Calculations on CaMgCu (P4/nmm) with PET-MAD-S 1.6 (machine-learned potential) yield an elastic tensor component C44 of 29.12 GPa and an isotropic Poisson ratio (VRH) of 0.269.
With MACE-MPA-0 (machine-learned potential), we obtain for Ag₂PbSnCl₆ (R3) an elastic tensor component C44 of 4.55 GPa and an isotropic Poisson ratio (VRH) of 0.419.
With GGA-PBEsol, we obtain for LiCuAl₂Se₄ (I4̄2m) an elastic tensor component C44 of 28.63 GPa, an isotropic Poisson ratio (VRH) of 0.321, a polycrystalline P-wave velocity of 4.560 km s⁻¹, a transverse sound velocity v_t of the polycrystalline aggregate of 2.343 km s⁻¹ and a Debye characteristic temperature from elastic data of 279.8 K.
Calculations on CsMo₃Te₃ (P6₃/m) with SevenNet-l3i5+D3(BJ) (machine-learned potential) yield an elastic tensor component C44 of 12.52 GPa, an isotropic Poisson ratio (VRH) of 0.293, a polycrystalline P-wave velocity of 2.570 km s⁻¹, a transverse sound velocity v_t of the polycrystalline aggregate of 1.391 km s⁻¹ and a Debye characteristic temperature from elastic data of 151.1 K.
Calculations on BaIr₂As₂ (I4/mmm) with MACE-MPA-0 (machine-learned potential) yield an elastic tensor component C44 of 32.26 GPa, an isotropic Poisson ratio (VRH) of 0.301, a polycrystalline P-wave velocity of 3.628 km s⁻¹, a transverse sound velocity v_t of the polycrystalline aggregate of 1.936 km s⁻¹ and a Debye characteristic temperature from elastic data of 229.4 K. In the lab, it shows a Debye temperature of 202 K (polycrystal, calorimetric, T³ term of the heat capacity).
With SevenNet-l3i5 (machine-learned potential), we obtain for PdNi4 (I4/m) an elastic tensor component C44 of 86.63 GPa, an isotropic Poisson ratio (VRH) of 0.356, a polycrystalline P-wave velocity of 5.313 km s⁻¹, a transverse sound velocity v_t of the polycrystalline aggregate of 2.510 km s⁻¹ and a Debye characteristic temperature from elastic data of 368.9 K.
Calculations on Ta2PdAl3 (P63/mmc) with PET-OMAD-S (machine-learned potential) yield an elastic tensor component C44 of 93.41 GPa, an isotropic Poisson ratio (VRH) of 0.252, a polycrystalline P-wave velocity of 5.476 km s⁻¹, a transverse sound velocity v_t of the polycrystalline aggregate of 3.154 km s⁻¹ and a Debye characteristic temperature from elastic data of 420.2 K.
With MACE-MPA-0 (machine-learned potential), we obtain for MnPd₄Ni₄ (I4/mmm) an elastic tensor component C44 of 101.5 GPa, a maximum zone-centre phonon frequency ω_max of the modelled cell of 234.4 1/cm, an isotropic Poisson ratio (VRH) of 0.319, a polycrystalline P-wave velocity of 5.086 km s⁻¹, a transverse sound velocity v_t of the polycrystalline aggregate of 2.624 km s⁻¹ and a Debye characteristic temperature from elastic data of 369.1 K.
Calculations on FrSnAs (P6₃mc) with PET-MAD-S 1.6+D3(BJ) (machine-learned potential) yield an elastic tensor component C44 of 14.65 GPa, an isotropic Poisson ratio (VRH) of 0.274, a polycrystalline P-wave velocity of 2.791 km s⁻¹, a transverse sound velocity v_t of the polycrystalline aggregate of 1.558 km s⁻¹ and a Debye characteristic temperature from elastic data of 155.4 K.
Calculations on Zr₄AgZn (P4/mmm) with MACE-MPA-0 (machine-learned potential) yield an elastic tensor component C44 of 65.13 GPa, an isotropic Poisson ratio (VRH) of 0.350, a polycrystalline P-wave velocity of 4.516 km s⁻¹, a transverse sound velocity v_t of the polycrystalline aggregate of 2.169 km s⁻¹ and a Debye characteristic temperature from elastic data of 263.5 K.
Calculations on Pt4PdCu4 (I4/mmm) with EAM (force field) yield an elastic tensor component C44 of 82.86 GPa, an isotropic Poisson ratio (VRH) of 0.371, a polycrystalline P-wave velocity of 4.142 km s⁻¹, a transverse sound velocity v_t of the polycrystalline aggregate of 1.877 km s⁻¹ and a Debye characteristic temperature from elastic data of 267.2 K.
Calculations on ZrTiGe₂Te₂ (P4mm) with GGA-PBEsol yield an elastic tensor component C44 of 79.35 GPa, an isotropic Poisson ratio (VRH) of 0.226, a polycrystalline P-wave velocity of 5.023 km s⁻¹, a transverse sound velocity v_t of the polycrystalline aggregate of 2.987 km s⁻¹ and a Debye characteristic temperature from elastic data of 363.2 K.
Calculations on TlCdInBr₆ (P312) with PET-OMAD-S (machine-learned potential) yield an elastic tensor component C44 of 7.58 GPa, an isotropic Poisson ratio (VRH) of 0.339, a polycrystalline P-wave velocity of 2.272 km s⁻¹, a transverse sound velocity v_t of the polycrystalline aggregate of 1.121 km s⁻¹ and a Debye characteristic temperature from elastic data of 116.1 K.
With GGA-PBEsol, we obtain for TiIrCo₄ (F4̄3m) an elastic tensor component C44 of 112.9 GPa, a maximum local spin moment of 1.505 μ_B and an isotropic Poisson ratio (VRH) of 0.310.
With HSE, we obtain for Ba₂NH (P3̄m1) an elastic tensor component C44 of 14.78 GPa, an isotropic Poisson ratio (VRH) of 0.266, a polycrystalline P-wave velocity of 3.334 km s⁻¹, a transverse sound velocity v_t of the polycrystalline aggregate of 1.882 km s⁻¹ and a Debye characteristic temperature from elastic data of 219.0 K.
Calculations on CaMg₂CdTe₄ (I4/mmm) with LDA yield an elastic tensor component C44 of 25.20 GPa, a maximum zone-centre phonon frequency ω_max of the modelled cell of 216.3 1/cm, an isotropic Poisson ratio (VRH) of 0.267, a polycrystalline P-wave velocity of 4.158 km s⁻¹, a transverse sound velocity v_t of the polycrystalline aggregate of 2.346 km s⁻¹ and a Debye characteristic temperature from elastic data of 259.2 K.